| formula | space group | system | method | remark | result | expt. |
|---|---|---|---|---|---|---|
| hexagonal CdYPd | P-62m | - | GGA-PBEsol | - | mean atomic volume 21.0 Å³/atom | - |
| tetragonal BaAl2SnO6 | P4/mmm | at 16 gigapascals | PET-OMAD-S (machine-learned potential) | - | mean atomic volume 9.9 Å³/atom | - |
| ScIn2GaO6 | R3 | +1% biaxial strain in the (0001) plane | r²SCAN | - | harmonic mean of the directional hole effective masses 1.726 mₑ | - |
| RuSi2 | Fm-3m | on the lattice of NiSi2 | vdW-DF-cx | - | density of states N(E) averaged over approximately EF ± 0.2 eV 0.632 states/eV per atom; average Fermi velocity 6.311 10⁵ m/s | - |
| GaY3N4 | P-43m | - | r²SCAN | - | ΔEf -1.28 eV per atom | - |
| trigonal In2PAs | P3m1 | - | MACE-MPA-0 (machine-learned potential) | - | Voigt–Reuss–Hill shear modulus 24.89 GPa; polycrystalline Young's modulus (Hill) 65.42 GPa; elastic stiffness constant C11 93.38 GPa; elastic stiffness constant C12 49.66 GPa; elastic stiffness constant C13 32.62 GPa; elastic stiffness constant C33 111.1 GPa | - |
| tetragonal NaSr2SiI | P4mm | -1% axial strain in the [001] direction | HSE | - | computed direct band gap 0.304 eV | - |
| CuPt-type InGaP2 | - | - | HSE06@PBE | - | computed direct band gap 1.478 eV | band gap 1.85 eV (CuPt-ordered, 298 K, ordered alloy, smallest gap observed) |
| orthorhombic EuNi5P3 | Cmcm | - | PBE+U | - | mean atomic volume 13.5 Å³/atom | - |
| monoclinic NbW2Mo3 | C2/m | (010) in-plane biaxial strain of -1.6% | GGA-PBEsol | - | computed Eg 0.00 eV | - |
| trigonal ZnSiN2 | P3m1 | at 10 gigapascals | PET-OMAD-S (machine-learned potential) | - | mean atomic volume 10.0 Å³/atom | - |
| trigonal Mg2SSe | P3m1 | - | GGA-PBEsol | - | mean atomic volume 24.3 Å³/atom | - |
| Ga6TeSe2S3 | - | 2D sheet, uniaxial ε = +0.8% along the shortest lattice translation | HSE06@PBE | - | computed Eg 2.62 eV | - |
| orthorhombic SrPbSn2O6 | Pmm2 | - | GGA-PBE | - | mean atomic volume 14.0 Å³/atom | - |
| CdInAlO4 | R3m | +6.75% shear strain between [11-20] and [0001] | GGA-PBE | - | computed Eg 0.87 eV | - |
| spinel CdY2Se4 | - | +2.25% shear deformation between [110] and [001] | CHGNet 0.3.0 (machine-learned potential) | - | total energy per atom referenced to zero strain 0.397 meV/atom; τ 0.191 GPa | - |
| tetragonal Li4SrN2 | I41/amd | (001) in-plane biaxial strain of -0.5% | GGA-PBEsol | - | lattice parameter a 3.768 angstrom; c-axis length 26.76 angstrom; mass per unit volume 2.507 g/cm3; mean nearest-neighbour (NN) spacing 2.052 angstrom; min. Li–1NN distance 1.887 angstrom; d_max from Li to its first coordination shell 2.207 angstrom | unstrained Li4SrN2 (I41/amd): a = 3.822, c = 27.042 Å |
| monoclinic Fe7Co | P2/m | (100) in-plane biaxial strain of +1.6% | GGA-PBE | - | density of states N(E) averaged over approximately EF ± 0.2 eV 0.746 states/eV per atom; spin polarization around the Fermi energy 22.42 %; maximum atom-resolved spin moment 2.488 Bohr magnetons; direction-averaged in-plane stress σip (positive for tension) 5.369 GPa | - |
| TiN | - | -3% axial strain in the [001] direction | LDA | - | mean atomic volume 9.0 Å³/atom | unstrained TiN (Fm-3m): volume 9.49 Å³/atom (diffraction) |
| trigonal Mn2SeTe | P3m1 | - | MACE-MPA-0 (machine-learned potential) | not the ground state | elastic stiffness constant C44 11.16 GPa | - |
| InGaPAs | R3m | +1.2% biaxial strain in the (0001) plane | LDA | - | lattice parameter a 4.083 angstrom; c-axis length 19.84 angstrom; mass per unit volume 5.053 g/cm3; mean nearest-neighbour (NN) spacing 2.456 angstrom; min. In–1NN distance 2.526 angstrom; d_max from In to its first coordination shell 2.556 angstrom | - |
| orthorhombic SnSi2 | Imma | - | GGA-PBEsol | - | mass per unit volume 3.990 g/cm3; mean nearest-neighbour (NN) spacing 2.452 angstrom; lattice parameter a 4.046 angstrom; unit-cell parameter b 4.108 angstrom; c-axis length 17.51 angstrom; mean bond length between the Sn site and its 4 nearest neighbours 2.653 angstrom | - |
| 2H-WSe2 | P63/mmc | -2.25% biaxial strain in the (0001) plane, other dimensions held | PET-MAD-S 1.6+D3(BJ) (machine-learned potential) | without LO-TO splitting | highest phonon wavenumber at q = 0 (without LO–TO splitting) 319 cm^-1 | unstrained WSe2 (P63/mmc): highest zone-centre phonon 310 cm⁻¹ (resonant Raman scattering) |
| trigonal In6GaAlN8 | P3m1 | - | LDA | - | harmonic mean of the directional hole effective masses 0.190 mₑ | - |
| trigonal MgZnO2 | P3m1 | at 15 gigapascals | MACE-MPA-0 (machine-learned potential) | - | mean atomic volume 11.1 Å³/atom | - |
| hexagonal Mg2ZnO3 | P-6m2 | - | SevenNet-l3i5 (machine-learned potential) | - | ΔEf -2.23 eV per atom | - |
| hcp Ti | - | +2.4% biaxial strain parallel to (0001), zero out-of-plane strain | PET-MAD-S 1.6 (machine-learned potential) | - | lowest optical phonon frequency at Γ (imaginary shown as negative) 118.3 cm^-1 | - |
| rock-salt HfN | Fm-3m | - | revPBE | - | density of states N(E) averaged over approximately EF ± 0.2 eV 0.292 states/eV per atom | - |
| kyawthuite (BiSbO4) | C2/c | - | PBE+D3(BJ) | doubtful | harmonic mean of the directional hole effective masses 2.874 mₑ | - |
| MgGe2SiO5 | P3m1 | - | r2SCAN+rVV10 | - | mean atomic volume 13.0 Å³/atom | - |
| vacancy-ordered double perovskite K2SnBr6 | Fm-3m | (001) in-plane biaxial strain of +1.6% | GLLB-SC | - | electron effective mass 0.39 mₑ | - |
| rock-salt AlP | Fm-3m | - | GFN1-xTB (tight binding) | - | Debye temperature (elastic) 480.5 K | AlP (F-43m): Debye temperature 687 K (300 K) |